{"compound": "LaOs", "space_group": "P63/mmc", "method": "r²SCAN+rVV10", "volume [Å³/atom]": 26.7}
{"compound": "MoTaLiO6", "space_group": "P-42_1m", "method": "r²SCAN, Reuss's bound at 300 K", "Reuss bulk modulus at 300 K by r2SCAN [GPa]": 107.3}
{"compound": "Zr3Pt3Sb4", "space_group": "I-43d", "method": "HSE06", "calculated band gap [eV]": 1.10}
{"compound": "SnCaSiO5", "space_group": "P-1", "method": "HSE06", "calculated band gap [eV]": 5.31}
{"compound": "potassium chromite", "space_group": "R-3m", "method": "r²SCAN+U", "volume [Å³/atom]": 12.0, "lab value": "volume 11.97 Å³/atom (diffraction)"}
{"compound": "MnYRbF6", "space_group": "F-43m", "method": "r²SCAN+U", "net moment [μB/atom]": 0.00}
{"compound": "BiAs3Te6", "space_group": "Cm", "method": "r²SCAN+rVV10", "net moment [μB/atom]": 0.00}
{"compound": "LaCN2F", "space_group": "P2_1/m", "method": "r²SCAN+rVV10", "density [g/cm³]": 4.95, "energy above competing phases [meV/atom]": -27, "cohesive energy [eV/atom]": 6.42}
{"compound": "NiAg3F6", "space_group": "P-1", "method": "r²SCAN+U", "energy of formation [eV/atom]": -1.56}
{"compound": "K3RbS2", "space_group": "Pn-3m", "method": "HSE06", "calculated least direct gap [eV]": 3.15}
{"compound": "GaMnLa2O6", "space_group": "I4/m", "method": "PBE", "largest atomic moment [μB]": 3.13, "magnetisation [T]": 0.38, "size of the spin polarisation at Fermi level [%]": 100, "lead of parallel spins over the best other order [meV per magnetic atom]": 2}
{"compound": "NiLiS2", "space_group": "I-42d", "method": "r²SCAN", "largest atomic moment [μB]": 1.19, "magnetisation [T]": 0.00}
{"compound": "InZr", "space_group": "P4/mmm", "method": "r²SCAN", "bulk modulus [GPa]": 101}
{"compound": "technetium tribromide", "space_group": "R-3", "method": "r²SCAN+rVV10", "net moment [μB/atom]": 0.50}
{"compound": "PdLaO3", "space_group": "R-3c", "system": "double counting: following, kelvin: 600", "method": "PBEsol+DMFT at 600 K", "magnetic ions' share of the states at the poorer edge of the gap by DMFT, taken as 0 if there is no gap or a wide band sets it [%]": 0.0}
{"compound": "LuYO2I2", "space_group": "Pmma", "method": "HSE06", "calculated least direct gap [eV]": 4.48}